First-principles data

formula; symmetry; system; theory; remark; result; experiment
Ti3C2N; I4/mmm; -; r²SCAN; -; "density of states N(E) averaged over approximately E_F ± 0.2 eV 0.249 states/eV per atom; Hill-averaged shear modulus G_H 210.8 GPa; E_Hill 503.7 GPa; stiffness matrix element C11 547.7 GPa; stiffness matrix element C12 141.6 GPa; stiffness matrix element C13 132.7 GPa"; -
YSc2In3Se6; C2/m; -; r²SCAN+rVV10; -; volume per atom 26.0 Å3/atom; -
ScZrRuPt; F-43m, cubic; -; GGA-PBEsol; without LO-TO splitting; highest Γ-point phonon frequency 247 cm^-1; -
K2Mg2AsP; P4mm, tetragonal; (1+1) SL; evGW0@PBEsol; -; calculated E_g 2.43 eV; -
Ti4C3; I4/mmm, tetragonal; -; RPA@r²SCAN; -; enthalpy of formation -0.80 eV/atom; -
SrIn2SnO6; R3, rhombohedral; -; GGA-PBEsol; without LO-TO splitting; highest Γ-point phonon frequency 614 cm^-1; -
Ti2AgIn; P4/mmm, tetragonal; -; r²SCAN; -; "density of states N(E) averaged over approximately E_F ± 0.2 eV 0.602 states/eV per atom; ⟨v_F⟩ 4.197 10⁵ m/s; degree of spin polarisation around E_F 25.13 %; largest single-site spin moment (m_max) 0.885 μ_B"; -
MgTiRuIr; Imm2, orthorhombic; -; r²SCAN; -; volume per atom 14.5 Å3/atom; -
La4Ti3O12; R-3, rhombohedral; under biaxial strain of +2.25% in the (0001) plane; HSE; -; calculated smallest valence-to-conduction band gap at the same k-point 4.353 eV; unstrained La4Ti3O12 (R-3): band gap = 3.95 eV (powder, diffuse reflectance onset)
RbZnAlBr6; P312, trigonal; -; r²SCAN; -; "ρ 3.676 g/cm3; average nearest-neighbor distance 2.629 angstrom; unit-cell edge length a 6.636 angstrom; lattice constant c 7.783 angstrom; average Al-site bond length (6 nearest neighbors) 2.515 angstrom"; -
δ-AuSn; P6_3/mmc, hexagonal; +3% uniaxial deformation along [1-100]; SevenNet-l3i5 (machine-learned potential); -; lowest optical-branch frequency at the BZ center (negative for an imaginary mode) 33.28 cm^-1; -
MoGaO3; P2_1/m, monoclinic; -; CHGNet 0.3.0 (machine-learned potential); not the ground state; volume per atom 13.5 Å3/atom; -